Computed values

monoclinic P2BrCl7 [P21, monoclinic] / r²SCAN+D4 / cell volume per atom: 29 Å^3/atom
MnGa2Cl8 [C2/m] / r²SCAN+U+rVV10 / cell volume per atom: 26 Å^3/atom
orthorhombic Fe2ThUO6 [Pmc21, orthorhombic] / r²SCAN+U / cell volume per atom: 12 Å^3/atom
monoclinic CaV2O6 [C2/c, monoclinic] / r²SCAN+rVV10 / cell volume per atom: 12 Å^3/atom
orthorhombic LaB3O6 [Cccm, orthorhombic] / DFT-PBE / cell volume per atom: 11 Å^3/atom; vs expt.: LaB3O6 (C2/c): volume = 10.53 Å³/atom (diffraction)
Tl2Te3 [C2/c] / DFT (r2SCAN) / cell volume per atom: 35 Å^3/atom; vs expt.: Tl2Te3 (Cc): volume = 32.91 Å³/atom (diffraction)
tetragonal Na4NiOF4 [P4/nmm, tetragonal] / r²SCAN+U / cell volume per atom: 11 Å^3/atom
rhombohedral MgReO3 [R3c, rhombohedral] / DFT (r2SCAN) / cell volume per atom: 11 Å^3/atom
monoclinic AgZnF4 [P21/c, monoclinic] / r²SCAN+rVV10 / cell volume per atom: 12 Å^3/atom
orthorhombic ZrOsP [Pnma, orthorhombic] / DFT (r2SCAN) / cell volume per atom: 15 Å^3/atom
cubic Mn4Fe6O13 [I-43m, cubic] / r²SCAN+U / cell volume per atom: 14 Å^3/atom
triclinic S4O7F8 [P1, triclinic] / r²SCAN+D4 / cell volume per atom: 14 Å^3/atom